Calculated properties

[r2SCAN+rVV10] monoclinic Co2NiAl3 [#12]: formation energy = -0.35 eV per atom
[HSE] GePtO4 [P2/m] (remark: doubtful: it includes the strain energy of another functional's geometry): formation energy = -1.11 eV per atom
[r2SCAN+rVV10] monoclinic MoGaOI4 [#5] (remark: doubtful: it includes the strain energy of another functional's geometry): formation energy = -0.87 eV per atom
[GGA-PBEsol] orthorhombic gallium vanadate [#63]: formation energy = -2.19 eV per atom
[HSE] orthorhombic ZrTa2MoB4 [#25] (remark: doubtful: it includes the strain energy of another functional's geometry): formation energy = -0.82 eV per atom
[r2SCAN+SOC] tetragonal MgSc2Zr [#123] (remark: doubtful: it includes the strain energy of another functional's geometry): formation energy = -0.05 eV per atom
[RPA@r2SCAN] rhombohedral KRb3SeTe [#160]: formation energy = -1.23 eV per atom
[GGA-PBEsol] tetragonal ZrLiAg [#129]: formation energy = 0.00 eV per atom
[HSE] orthorhombic Rb2TeS2 [#36]: formation energy = -0.89 eV per atom
[r²SCAN] Na2LaInTe4 [P2/m]: formation energy = -1.14 eV per atom
[r²SCAN] trigonal MoVS2Se2 [#156] (remark: doubtful: it includes the strain energy of another functional's geometry): formation energy = -0.90 eV per atom
[r²SCAN] orthorhombic Cu2HgGeSe2Te2 [#42]: formation energy = -0.21 eV per atom
[r²SCAN] Mg2ZnCd2S5 [Imm2]: formation energy = -1.19 eV per atom
[optB86b-vdW] monoclinic Zn3SSe2 [#9] (remark: doubtful: it includes the strain energy of another functional's geometry): formation energy = -0.75 eV per atom
[RPA@r2SCAN] tetragonal Ti2TaVGe2 [#115]: formation energy = -0.54 eV per atom
[DFT-LDA] L10 PdCu [#123]: formation energy = -0.11 eV per atom [experimental value: PdCu (Pm-3m): formation enthalpy -25.3 kJ/mol]
[mBEEF] tetragonal Hf3ZrN4 [#123]: formation energy = -1.83 eV per atom
[GGA-PBEsol] CaNi2Ge2 [I4/mmm]: formation energy = -0.59 eV per atom
[GGA-PBEsol] RhF3 [R-3c]: formation energy = -1.53 eV per atom [experimental value: formation enthalpy -1.557 eV/atom (298 K)]
[HSE] rhombohedral PbCd5Te6 [#146]: formation energy = -0.52 eV per atom
[GGA-PBEsol] tetragonal CaMgIn [#139]: formation energy = -0.31 eV per atom
[r2SCAN+D3(BJ)] trigonal scandium(III) selenide [#164]: formation energy = -1.92 eV per atom
[AM05] tetragonal Nb4VCrMn6 [#139] (remark: doubtful: it includes the strain energy of another functional's geometry): formation energy = -0.10 eV per atom
[GGA-PBEsol] AlB3N3P [R3m]: formation energy = -0.70 eV per atom
[SCAN] rhombohedral KLi2As [#160] (remark: doubtful: it includes the strain energy of another functional's geometry): formation energy = -0.69 eV per atom
[r2SCAN+rVV10] monoclinic Sc3Tl2InS6 [#12]: formation energy = -1.64 eV per atom
[r²SCAN] TiNbRu3Al [Amm2]: formation energy = -0.73 eV per atom
[r²SCAN] trigonal V3WSi2C2 [#156]: formation energy = -0.45 eV per atom
[vdW-DF3-opt1] RbAlBr6 [P1]: formation energy = -1.34 eV per atom
[GGA-PBEsol] cubic Nb6PtAl [#200]: formation energy = -0.32 eV per atom
[PET-OMAD-S (machine-learned potential)] monoclinic SnGe5S2Te4 [#8]: formation energy = -0.17 eV per atom
[rVV10] Bi3AsS3Te3 [Pm]: formation energy = -0.26 eV per atom